When Y2Zn3Ge (space group Pmm2, No. 25) is calculated with r2SCAN, the width of hyperbolic range is 0.00 eV and the mean interband ε2 from 800 to 2500 nm is 29.

We ran r2SCAN on Co3Ga2Ge2 (space group Immm) and found that its elastic constant (C11) is 266 GPa, its elastic constant (C12) is 74.1 GPa, its elastic constant (C13) is 124 GPa, its elastic constant (C22) is 252 GPa, its elastic constant (C23) is 103 GPa and its elastic constant (C33) is 258 GPa.

We ran r2SCAN+rVV10 on AgCd2GaSe2S2 (space group Cm, No. 8) and found that its mean electron mass is 0.16 m_e.

When AgZn6Al3 (space group P-3m1, No. 164) is calculated with r2SCAN, the nearest neighbours (Zn–Zn) is 2.66 Å, the nearest neighbours (Zn–Al) is 2.71 Å and the nearest neighbours (Ag–Zn) is 2.74 Å.

When YbFeNiGe2 (space group I-4m2) is calculated with r2SCAN, the energy of formation is -0.5 eV/atom.

When Ag4Zn2Al5 (space group C2/m, No. 12) is calculated with r2SCAN, the bulk modulus is 94 GPa.

When K2FeMo2O8·2H2O (space group P-1, No. 2) is calculated with r2SCAN+U, the mean Bader basin volume (K) is 19.6 Å³, the mean Bader basin volume (Fe) is 9.7 Å³, the mean Bader basin volume (Mo) is 11.1 Å³, the mean Bader basin volume (O) is 17.5 Å³ and the mean Bader basin volume (H) is 1.8 Å³.

We ran r2SCAN on YMgZn17 (space group R3m, No. 160) and found that its mean Bader basin volume (Y) is 16.2 Å³, its mean Bader basin volume (Mg) is 7.3 Å³ and its mean Bader basin volume (Zn) is 15.8 Å³.

When Mo3Ir (space group Pm-3n, No. 223) is calculated with r2SCAN, the colour CIELAB (L*) is 86, the colour CIELAB (a*) is 0.00, the colour CIELAB (b*) is 2 and the colour CIELAB (C*) is 2.

When EuAm3V4O16 (space group P-4m2, No. 115) is calculated with r2SCAN, the electrons per atom (filled shells, Eu 5d) is 1.0, the band centre from the Fermi level (filled shells, Eu 5d) is -4.48 eV, the electrons per atom (filled shells, Eu 4f) is 6.5, the band centre from the Fermi level (filled shells, Eu 4f) is -0.71 eV, the electrons per atom (filled shells, Am 6d) is 1.1 and the band centre from the Fermi level (filled shells, Am 6d) is -4.65 eV.

We ran r2SCAN on Ti8C4Bi (space group C2/m, No. 12) and found that its bulk modulus is 151 GPa.

When In2S (diindium sulfide) (space group P31m, No. 157) is calculated with r2SCAN+rVV10, the colour CIELAB (L*) is 78, the colour CIELAB (a*) is 1, the colour CIELAB (b*) is 1 and the colour CIELAB (C*) is 1.

When MgCrB4 (space group Pbam, No. 55) is calculated with r2SCAN, the elastic constant (C44) is 131 GPa, the elastic constant (C55) is 121 GPa and the elastic constant (C66) is 205 GPa.

When NiAuF6 (space group C2/c, No. 15) is calculated with HSE06, the theoretical least direct gap is 2.20 eV and the theoretical band gap with spin-orbit coupling is 1.97 eV.

We ran r2SCAN on CeIr2Si2 (space group I4/mmm) (remark: metallic, and in good metals electrons carry most of the heat) and found that its bulk over shear modulus is 1.36, its longitudinal sound speed is 5.25 km/s, its transverse sound speed is 3.20 km/s, its mean sound speed is 3.53 km/s, its Debye temperature is 409 K and its minimum lattice thermal conductivity is 0.98 W/(m K).

When LuRh3C (space group Pm-3m) is calculated with r2SCAN, the wavelength (dip in reflectance) is 740 nm and the reflectance (dip in reflectance) is 48 %.

We ran HSE06 on WP2 (space group C2/m) and found that its theoretical band gap is 0.0 eV. Experimentally, WP2 (Cmc21) has a band gap of 0 eV (a metal, no gap).

We ran r2SCAN on La3O2F5 (space group Pnma, No. 62) and found that its mean Bader charge (La) is 2.27 e, its mean Bader charge (O) is -1.35 e and its mean Bader charge (F) is -0.82 e.

When InGaAl2Cl8 (space group P-3m1, No. 164) is calculated with r2SCAN+rVV10 shifted to the HSE06 gap, the onset of direct absorption at 1 per μm is 5.03 eV, the theoretical onset above band gap is 0.32 eV, the onset of direct absorption at 10 per μm is 5.51 eV, the direct absorption at 589 nm is 0.00 per μm and the efficiency of an ideal solar cell 0.5 μm thick by direct absorption is 0.0 %.

We ran r2SCAN on FrRbTeF6 (space group P3, No. 143) and found that its electrons per atom (filled shells, Rb 4p) is 6.0, its band centre from the valence band top (filled shells, Rb 4p) is -8.29 eV, its electrons per atom (filled shells, Te 5s) is 1.6, its band centre from the valence band top (filled shells, Te 5s) is -8.00 eV, its electrons per atom (filled shells, Te 5p) is 1.5 and its band centre from the valence band top (filled shells, Te 5p) is -5.40 eV.

When SrIrZnSn2 (space group P4/nmm) is calculated with r2SCAN, the unscreened plasma energy of free electrons is 4.69 eV, the least unscreened plasma energy over polarisations is 3.93 eV, the lowest plasmon is 12.46 eV, the sunlight absorbed by an opaque piece is 41 %, the daylight through a 10 nm film is 27 % and the width of hyperbolic range is 0.00 eV.

When Ca2GdSbO6 (space group Pc, No. 7) is calculated with r2SCAN, the mean spins with what they induce (Gd) is 7 μB.

When YTa3O9 (space group P21/m, No. 11) is calculated with r2SCAN, the elastic constant (C44) is 60.8 GPa, the elastic constant (C55) is 123 GPa, the elastic constant (C66) is 73.8 GPa, the elastic constant (C15) is -0.5 GPa, the elastic constant (C25) is 14.0 GPa and the elastic constant (C35) is -4.6 GPa.

We ran r2SCAN on Sc6GaS5 (space group C2/m, No. 12) and found that its shear modulus is 63.4 GPa, its Young's modulus is 156 GPa, its Poisson ratio is 0.23, its density is 3.78 g/cm³, its hydrostatic bulk modulus is 95.9 GPa and its universal anisotropy index is 0.55.